Cu2MnGeSe4 (Pmn21): theory against experiment

### Density
| source | value | notes |
|---|---|---|
| HSE06 | 5.19 g/cm³ | calculated |
| r2SCAN | 5.3 g/cm³ | calculated |
| lab | 5.29 g/cm³ | orthorhombic, calculated from lattice parameters |
| lab | 5.26 g/cm³ | orthorhombic, calculated from lattice parameters |
| lab | 5.27 g/cm³ | orthorhombic, experimental density |

### Band gap
| source | value | notes |
|---|---|---|
| r2SCAN | 0.58 eV | calculated |
| PBEsol+DMFT | 0.71 eV | calculated |
| PBEsol | 0.00 eV | calculated |
| HSE06 | 1.32 eV | calculated |
| GAM | 0.32 eV | calculated |
| LDA | 0.00 eV | calculated |
| lab | 1.48 eV | - |